Simulation summary

Compound, Space group, Case, Method, Remark, Result, expt.
C₂HfZr, R3̄m, "Zr(Hf)×, supercell size: 28 atoms", WC, -, D(E) averaged from about 0.4 eV below to about 0.4 eV above E_F 0.155 states/eV per atom, -
CuIn₂IrSn₂, R3̄m, "(112̄0) face, slab thickness = 9.0 Å", DFT (LDA), -, surface energy γ 0.95 J m⁻², -
Mo₂P₄TaW, Amm2, "v(Mo)× (site 1 of 2), 24-atom simulation cell, with respect to the elemental phases", PET-OMat-S (machine-learned potential), -, energy of formation 2.28 eV, -
Hg₂K, -, "(110) film, with a thickness of about 11 Å", vdW-DF-cx, doubtful, D(E) averaged from about 0.2 eV below to about 0.2 eV above E_F 0.455 states/eV per atom, -
LiCuS, P42/mmc, "(101) surface, 9.5 Å film", DFT (r2SCAN), -, electron affinity (EA) 2.34 eV, -
In2Ga5As7, P1, "neutral As vacancy (site 7 of 7), 28-atom cell", DFT-PBE, "doubtful: the moment doesn't fit the electron count, so bands are partly filled on this k-mesh", net spin magnetization integrated over the cell 0.502 μB; largest single-site spin moment (m_max) 0.040 μB, -
bismuth bromide, P3̄1m, -, PBE+D3(BJ), -, computed band gap 2.59 eV, -
As₂In₃Sb, I4̄m2, "(100) face, slab thickness = 4.4 Å", hybrid DFT (HSE06), -, electron affinity (EA) 3.46 eV, -
GeTe₄Zr, Cmc2₁, "Sb(Te) (site 1 of 4), 1 out of 24", r2SCAN+D3(BJ)-ATM, -, energy of substitution 0.96 eV, -
Ag₂Br₃Li, Cmmm, "(010) face, slab thickness = 8.4 Å", DFT-PBEsol, -, electron affinity (EA) 4.13 eV, -
B20 nickel monosilicide, -, "(001) face, slab thickness = 8.9 Å", DFT (LDA), -, E_vac − E_F 4.96 eV, NiSi (Pnma): work function 4.82 eV
rhombohedral antimony, -, "(0001) face, slab thickness = 7.4 Å", DFT-PBE, doubtful, E_vac − E_F 4.32 eV, "Sb (R-3m): work function 4.55 eV (polycrystal, preferred literature value)"
Ga₄S₃Se, Cm, "sheet, 2L", r2SCAN+D3(BJ), doubtful, directionally averaged hole effective mass (harmonic mean) 4.334 m_e, -
zinc metastannate, C2/m, -, PBE+D3, -, atomic volume 12.7 Å3/atom, -
GeO₈Sn₃, C2/m, -, GW (G0W0 from PBE), -, computed band gap 2.42 eV, -
Mo₄S₄SeTe₃, P3m1, "v(Te)× (site 1 of 3), supercell size: 36 atoms", PBE+D3(BJ), -, average outward displacement of the defect's nearest neighbors -0.023 Å; greatest distance moved by any host atom 0.037 Å, -
CdSSeZn, Pmc2₁, "(010) face, slab thickness = 21.1 Å", HSE06@PBE, -, computed direct band gap 2.136 eV, "Cd0.5Zn0.5S0.5Se0.5 (wurtzite, P63mc): band gap 2.45 eV (film, 300 K, optical transmission)"
PbTl, -, "(11-20) film, ~10 Å thick ({110} of the parent cubic lattice), outermost Pb replaced by Cd", DFT (LDA), -, D(E) averaged from about 0.2 eV below to about 0.2 eV above E_F 0.593 states/eV per atom, -
As₄GaIn₃, R3m, "Fe(Ga), 1 out of 4", DFT-PBE, -, unit-cell parameter a 4.299 Å; lattice parameter c 42.04 Å; average bond length at the dopant site (4 nearest neighbors) 2.488 Å; volumetric strain based on volume per atom -0.560 %, -
AlGaNP, R3m, "(112̄0) face, slab thickness = 10.3 Å", DFT (r2SCAN), -, ionization potential (IP) 4.64 eV, -
γ-gallium selenide, -, "sheet, 3L", r2SCAN+D3(BJ), -, conduction-band effective mass 0.15 m_e, -
B2 CoFe, Pm3̄m, "(110) face, slab thickness = 4.0 Å", EAM (force field), -, surface energy γ 1.75 J m⁻², -
KPb₂, Fd3̄m, -, PET-OMat-S (machine-learned potential), -, polycrystalline shear modulus in the Voigt-Reuss-Hill approximation 0.75 GPa; Young's modulus (Voigt–Reuss–Hill average) 2.24 GPa; single-crystal elastic constant C11 23.46 GPa; single-crystal elastic constant C12 20.35 GPa; single-crystal elastic constant C44 0.44 GPa; largest normal-mode wavenumber at the simulation cell's Brillouin-zone center 91.65 cm-1, -
Al₃As₄B₂InP₂, C2, -, DFT-PBE, -, computed band gap 0.75 eV, -